DFT results

Calculations on a neutral C interstitial in Sc2BiTe (R3m) (28-atom cell) with DFT (PBEsol) yield a density of states within about 0.4 eV of the Fermi level of 0.530 states/eV per atom. Calculations on intermetallic MgPt4Ni3Pd (Fmm2) with DFT (PBEsol) yield a mean distance from Ni to its 12 nearest neighbours of 2.655 Å. With r2SCAN meta-GGA, we obtain for a neutral carbon monovacancy (V_C) (site 3 of 3) in Ti6C5F (C2/m) (supercell of 36 atoms) a mean outward shift of the defect site's first shell of neighbours of 0.101 Å and a largest shift of a host atom of 0.128 Å. Calculations on intermetallic Pt2Ni3 (I4/mmm) with r2SCAN+rVV10 yield a net magnetic moment of 0.6 μB per atom. With HSE06 hybrid DFT, we obtain for Pb substituting for Ga (site 2 of 2) in Ga3Al4BN8 (Cm) (1 in 12) a substitution energy of 5.7 eV. With DFT (PBEsol), we obtain for β-TaNO (P21/c) a volume of 11 Å³ per atom. As measured, TaNO (P21/c) has a volume of 10.76 Å³/atom (diffraction). With LDA+SOC, we obtain for an intermetallic IrCuZnGa(100) slab (I-4m2) (t_film = 9.5 Å) a work function of 4.7 eV. With DFT (PBEsol), we obtain for a neutral aluminum-on-tin antisite defect (Al_Sn) in strontium aluminum tin germanide (Sr3Al2SnGe) (Imm2) (35-atom supercell, elemental reference states) a formation energy of 1.2 eV. Calculations on intermetallic Ti2NbAl3 (Cmmm) with GAM yield a density of states within about 0.4 eV of the Fermi level of 0.705 states/eV per atom. With HISS, we obtain for zirconium telluride (Zr5Te6) (P-3m1) a density of states within about 0.4 eV of the Fermi level of 0.395 states/eV per atom. Calculations on KCaSbI6 (P312) with MACE-MPA-0+D3(BJ) (machine-learned potential) yield a lowest optical phonon at the zone centre (negative if imaginary) of 15.72 cm⁻¹. Calculations on Au substituting for Te (site 2 of 5) in Ga7Te10 (R32) (1 in 20) with DFT-LDA (remark: doubtful: it includes the strain energy of another functional's geometry) yield a substitution energy of 1.4 eV. With r2SCAN meta-GGA, we obtain for barium hafnium selenide (BaHfSe3) (P-1) a volume of 29 Å³ per atom. With DFT-LDA, we obtain for a bismuth dopant on a calcium site (Bi_Ca) in calcium copper antimonide (CaCuSb) (P6_3/mmc) (1/8 substitution) a density of states within about 0.4 eV of the Fermi level of 0.250 states/eV per atom. With HSE06+D3, we obtain for a two-dimensional (2D) nanosheet of PoHgSe2 (C2/m) (3 ML) an electron affinity of 4.2 eV. With optB88-vdW, we obtain for cadmium indium tin oxide (CdIn2SnO6) (R3) a calculated widest gap near the Fermi level of 1.026 eV and a calculated gap between filled and empty levels of 1.026 eV. With HSE06+D3(BJ), we obtain for NbSn2S4Se2 (C2/m) a calculated band gap of 0.0 eV. Calculations on the (111) surface of CrIr3 (Pm-3m) (8.7 Å film) with MACE-MPA-0 (machine-learned potential) yield a surface energy of 2.5 J/m². Calculations on CuAg3Zn2Si2S8 (C2) with PET-MAD-S 1.6+D3(BJ) (machine-learned potential) yield a transverse speed of sound in a polycrystal of 2.088 km/s and an elastic Debye temperature of 259.9 K. Calculations on the (001) surface of Ti2VGe6 (C222) (6.7 Å film) with DFT (PBEsol) yield a density of states within about 0.2 eV of the Fermi level of 1.044 states/eV per atom. Calculations on francium lithium silver sulfide (FrLi2AgS2) (C2/m) with HSE06 hybrid DFT yield an onset of strong absorption (10 per μm) of 4.184 eV, a reflectance at 589 nm of 8.859 %, a refractive index at 589 nm of 1.847, an extinction coefficient at 589 nm of 0.000, a refractive index at 193 nm of 1.455 and an extinction coefficient at 193 nm of 1.158. With r2SCAN meta-GGA, we obtain for intermetallic Hf3Zr3CoAl2 (P-62m) a density of 8.645 g/cm³, a mean distance to the nearest neighbour of 2.766 Å, a lattice constant a of 7.878 Å, a lattice constant c of 3.295 Å and a mean distance from Al to its 11 nearest neighbours of 3.010 Å. Calculations on a neutral Co-on-Al antisite (9-fold site) in CoAl5 (I4/mcm) (24-atom cell, Co-rich) with OFR2 (remark: doubtful: it includes the strain energy of another functional's geometry) yield a formation energy of 0.1 eV. With HSE06 hybrid DFT, we obtain for a cadmium dopant on a gallium site (Cd_Ga) in gallium tin antimonide (GaSn2Sb) (I-42d) (1/8 substitution) (remark: doubtful: it includes the strain energy of another functional's geometry) a substitution energy of 0.8 eV.